Bi3As5Te6 [Pm] / GGA-PBEsol / density: 7.409 g/cm³ / mean distance to the nearest neighbour: 2.836 Å / lattice constant a: 7.184 Å / lattice constant b: 4.159 Å / lattice constant c: 13.47 Å / β of the conventional cell: 100.3 °
Ta₂V₂CN₃ [P3m1] / r²SCAN / energy of formation: -0.70 eV/atom
Au₂Ag₃Zn₆ [C2/m], (100)-oriented surface, slab thickness = 18.7 Å / HSE / theoretical band gap: 0.00 eV
LaRu2Si2N [I4/mmm], (100) surface, 6.1 Å film / HSE / theoretical band gap: 0.00 eV
cerium monosilicide (CeSi) [Pnma], (010)-oriented surface, slab thickness = 5.8 Å / GGA-PBEsol / net moment: 0.51 μB/atom
CeAgAs₂ [P4/nmm], (100)-oriented surface, slab thickness = 6.1 Å / optPBE-vdW (remark: doubtful: it includes the strain energy of another functional's geometry) / surface energy: 1.27 J/m2
TiTe₅ [Cmcm] / LDA / theoretical band gap: 0.00 eV
BaTeS₃ [Pnma], (001)-oriented surface, slab thickness = 5.5 Å / HISS (remark: doubtful: it includes the strain energy of another functional's geometry) / surface energy: 0.26 J/m2
Cu₂HfSeS₂ [P2₁/m] / B1WC / onset of strong absorption (10 per μm): 2.692 eV / reflectance at 589 nm: 28.00 % / refractive index at 589 nm: 3.238 / extinction coefficient at 589 nm: 0.165 / refractive index at 193 nm: 2.056 / extinction coefficient at 193 nm: 1.359
Nb₆CoRh [Pm-3] / HSE / density of states within about 0.4 eV of the Fermi level: 0.514 states/eV per atom
IrCu [C2/m] / GGA-PBEsol / elastic Debye temperature: 344.0 K
W2S3Te [C2/m] / rVV10 / energy of formation: -0.64 eV/atom
Ti₅Al₁₁ [P4mm], neutral V_Ti defect (site 4 of 5), 32-atom supercell / SCAN / density of states within about 0.4 eV of the Fermi level: 0.428 states/eV per atom
TiCrN [P4/nmm], neutral V_Cr defect, 24-atom supercell / PBEsol+DMFT / largest lasting moment of a d shell in the paramagnet: 0.466 μB / largest instantaneous moment of a d shell: 2.130 μB
Ta₃WRu₂ [P4/mmm], neutral V_Ru defect, supercell size: 24 atoms, reference: pure elements / GGA-PBEsol / defect formation energy: 2.19 eV
Au₅Ag₂Al [Pbam], (100)-oriented surface, slab thickness = 5.6 Å / r²SCAN (remark: doubtful: it includes the strain energy of another functional's geometry) / surface energy: 0.97 J/m2
Ba₂Cu₃O₅ [Cmmm], (100)-oriented surface, slab thickness = 5.9 Å / HSE / work function: 3.62 eV
Sc₄FeRh₃ [I4/mmm] / r2SCAN+rVV10 / density of states within about 0.4 eV of the Fermi level: 0.393 states/eV per atom
Cd₂SeTe [P3m1], S_Te defect, substituted fraction x = 1/9 / HSE / theoretical widest gap near the Fermi level: 1.140 eV / theoretical gap between filled and empty levels: 1.140 eV
Bi2Te3 [Pnma], sheet, 2 layers / r2SCAN+rVV10 / theoretical band gap: 1.02 eV; vs observed: Bi2Te3 (rhombohedral tetradymite, R-3m): band gap = 0.14 eV (film, 10 layers, 300 K, ARPES)
tetragonal scheelite BiVO4 [I41/a] / HLE16 / theoretical band gap: 2.19 eV
Ta₅MoN₆ [P31m], neutral V_N defect (next to 5 Ta), supercell size: 36 atoms, reference: pure elements / BEEF-vdW (remark: doubtful: it includes the strain energy of another functional's geometry) / defect formation energy: 2.64 eV
Cu₅Zn₂Al [I4/mmm], (100)-oriented surface, slab thickness = 5.6 Å / HSE (remark: doubtful: it includes the strain energy of another functional's geometry) / surface energy: 1.38 J/m2
AuBi [Fm-3m], (110)-oriented surface, slab thickness = 14.4 Å / r²SCAN / surface energy: 0.55 J/m2